DFT results

- Ni4Mn3Al in Im-3m: DFT-r2SCAN total magnetic moment per atom 1.9 μB/atom
- CoIr in P-3m1: DFT-PBE total magnetic moment per atom 0.8 μB/atom
- CoAuPb4 in I422: DFT-PBE total magnetic moment per atom 0.2 μB/atom
- Gd4NiGa in F-43m: PBE+U total magnetic moment per atom 5.0 μB/atom
- CdMnTe2 in I-42d, at 1.5 GPa: SCAN total magnetic moment per atom 1.2 μB/atom
- InCo3BiS2 in R-3m: DFT-PBEsol total magnetic moment per atom 0.1 μB/atom
- Sr4IrCrO8 in Cmmm: DFT-r2SCAN total magnetic moment per atom 0.1 μB/atom
- Co2Pt2PbGe in P-6m2: DFT-PBEsol total magnetic moment per atom 0.5 μB/atom
- HfTiCoSi2 in I-4m2: SCAN total magnetic moment per atom 0.3 μB/atom
- FeSi in P63/mmc, started as wurtzite: DFT-PBEsol total magnetic moment per atom 0.6 μB/atom; vs measured: FeSi (phase not stated): saturation moment per atom 0.1 μB (5 K, disordered alloy, per Fe atom, magnetisation measurements)
- NbTi3O8 in C2/m, ε = +2.4% along [100], all other strain components zero: revPBE (remark: doubtful: the run may have ended in a false, metastable or unconverged electronic or spin state) total magnetic moment per atom 0.0 μB/atom
- VO2 in I4/mmm, +3% uniaxial strain along [001]: DFT-PBEsol total magnetic moment per atom 0.3 μB/atom
- MnCo7 in Cmm2, +3% uniaxial strain parallel to [100]: PBE+D2 total magnetic moment per atom 1.8 μB/atom
- CrSb2 in Pnnm: DFT-PBE (remark: not the ground state) total magnetic moment per atom 0.7 μB/atom; vs measured: CrSb2 (I4/mcm): saturation moment per atom 0.4 μB (saturation moment)
- CoTa2O6 in P42/mnm: DFT-PBEsol total magnetic moment per atom 0.3 μB/atom
- KGdPdO3 in C2/m: PBE+U total magnetic moment per atom 1.2 μB/atom
- TaReSSe3 in P3m1: DFT (LDA) total magnetic moment per atom 0.0 μB/atom
- BeFeNi2 in P4/mmm, +2.25% biaxial strain in the (001) plane: optB88-vdW total magnetic moment per atom 0.8 μB/atom
- Gd2Au2Pb in P4/mbm: PBE+U total magnetic moment per atom 2.9 μB/atom
- BaMnPSb in I4/mmm: revPBE total magnetic moment per atom 0.0 μB/atom
- tetragonal SrRuO3 in I4/mcm, ε = +3% along [001], all other strain components zero: DFT-PBE total magnetic moment per atom 0.4 μB/atom; vs measured: unstrained SrRuO3 (GdFeO3-type orthorhombic perovskite, Pnma): saturation moment per atom 0.32 μB (approximate)
- CaRhCrO4 in P212121: DFT-r2SCAN total magnetic moment per atom 0.0 μB/atom
- MnFeCo3Ni3 in P-4m2, 6 GPa: DFT-PBEsol total magnetic moment per atom 1.3 μB/atom
- Li2MnF5 in C2/c: TPSS (remark: not the ground state) total magnetic moment per atom 0.5 μB/atom
- TiCoPtAl in Pmmm, under biaxial strain of -1.6% in the (001) plane: DFT-PBE total magnetic moment per atom 0.2 μB/atom
- Fe3Ge in Pm-3m: PBE+rVV10L total magnetic moment per atom 1.6 μB/atom; vs measured: saturation moment per atom 1.65 μB (cubic L1_2 (ε1), 0 K)
- CoO in I-4m2, sheared by +2.4% between the [110] and [001] axes: LDA+U total magnetic moment per atom 0.0 μB/atom
- ScBi2FeO6 in R3, ε = +2.4% along [0001], all other strain components zero: PBEsol+U total magnetic moment per atom 0.5 μB/atom
- Ba6Mn5O15 in R3: DFT-r2SCAN total magnetic moment per atom 0.2 μB/atom
- perovskite-type GdRh3B, sheared by +1.5% between the [110] and [001] axes: DFT-PBEsol total magnetic moment per atom 1.4 μB/atom; vs measured: unstrained GdRh3B (cubic perovskite, Pm-3m): saturation moment per atom 1.384 μB (powder, in a saturating field, SQUID magnetometry)
- Ca2CrOF6 in Cc: PBE+U total magnetic moment per atom 0.2 μB/atom
- CdFeC2O6 in R-3, cell parameters taken from CaCdC2O6: DFT-PBEsol total magnetic moment per atom 0.4 μB/atom